Computed values

[PET-OMAD-S (machine-learned potential)] CaMg₂Sb₂ (No. 164), P = 6 GPa (remark: without LO-TO splitting): highest zone-center phonon frequency = 278 cm⁻¹
[r2SCAN+D3(BJ)] CaSbS₂Br (No. 12) (remark: without LO-TO splitting): highest zone-center phonon frequency = 329 cm⁻¹
[PET-OMat-S+D3(BJ) (machine-learned potential)] In3Ga2P3Sb2 (R3m) (remark: without LO-TO splitting): highest zone-center phonon frequency = 347 cm⁻¹
[r2SCAN meta-GGA] Au₂HgGeTeSSe₂ (No. 1) (remark: doubtful: it relaxed to a cell whose proportions differ from the given one's by over 8%; without LO-TO splitting): highest zone-center phonon frequency = 349 cm⁻¹
[rVV10] Te₂Se (No. 186), P = 3 GPa (remark: without LO-TO splitting): highest zone-center phonon frequency = 189 cm⁻¹
[HSE06 hybrid DFT] BaRuAs (No. 129) (remark: without LO-TO splitting): highest zone-center phonon frequency = 278 cm⁻¹
[r2SCAN+rVV10] Ni₂GeO₆ (No. 12) (remark: without LO-TO splitting): highest zone-center phonon frequency = 671 cm⁻¹
[DFT-LDA] Y₂AgO₂ (No. 139) (remark: without LO-TO splitting): highest zone-center phonon frequency = 550 cm⁻¹
[PET-MAD-S 1.6 (machine-learned potential)] Ca₂LaGaN (No. 123) (remark: without LO-TO splitting): highest zone-center phonon frequency = 340 cm⁻¹
[HSE06 hybrid DFT] IrPt₂Al₂ (No. 164) (remark: without LO-TO splitting): highest zone-center phonon frequency = 362 cm⁻¹
[DFT (PBEsol)] NaLiZn2I6 (Cm) (remark: without LO-TO splitting): highest zone-center phonon frequency = 223 cm⁻¹
[SevenNet-0 (machine-learned potential)] YbNi₄Cd (No. 216), -3% equibiaxial strain in (111) (remark: without LO-TO splitting): highest zone-center phonon frequency = 301 cm⁻¹
[SG4] BaAuIn₅ (No. 123) (remark: without LO-TO splitting): highest zone-center phonon frequency = 149 cm⁻¹
[r2SCAN meta-GGA] RhCu₂In (No. 123), [001] axis strained uniaxially by +2.4% (remark: without LO-TO splitting): highest zone-center phonon frequency = 227 cm⁻¹
[HISS] VRuCu₂ (No. 123) (remark: without LO-TO splitting): highest zone-center phonon frequency = 272 cm⁻¹
[HSE06 hybrid DFT] CdHgZn₂Te₄ (No. 8), [100] axis strained uniaxially by +2% (remark: without LO-TO splitting): highest zone-center phonon frequency = 168 cm⁻¹
[r2SCAN meta-GGA] Ca₄PbO₅ (No. 87) (remark: without LO-TO splitting): highest zone-center phonon frequency = 417 cm⁻¹
[MEAM (force field)] A15 V₃Pt (No. 223), +0.8% equibiaxial strain in (001) (remark: without LO-TO splitting): highest zone-center phonon frequency = 265 cm⁻¹
[DFT (PBEsol)] Y₂Ag₂Se₃S (No. 8), P = 2 GPa (remark: without LO-TO splitting): highest zone-center phonon frequency = 287 cm⁻¹
[r2SCAN meta-GGA] kesterite Cu₂ZnSnSe₄, -0.5% equibiaxial strain in (100) (remark: without LO-TO splitting): highest zone-center phonon frequency = 226 cm⁻¹ [measured: unstrained Cu2ZnSnSe4 (I-4): highest zone-centre phonon = 236 cm⁻¹ (powder, Raman)]
[r2SCAN meta-GGA] AgAl₄ (No. 166) (remark: without LO-TO splitting): highest zone-center phonon frequency = 342 cm⁻¹
[DFT (PBEsol)] InAl₃P₃Sb (No. 25) (remark: without LO-TO splitting): highest zone-center phonon frequency = 419 cm⁻¹
[r2SCAN meta-GGA] HfGeO4 (I41/a), -1.2% uniaxial strain along [100] (remark: without LO-TO splitting): highest zone-center phonon frequency = 808 cm⁻¹
[PET-OMat-S (machine-learned potential)] Hg2SnGeAs4 (I-4) (remark: without LO-TO splitting): highest zone-center phonon frequency = 230 cm⁻¹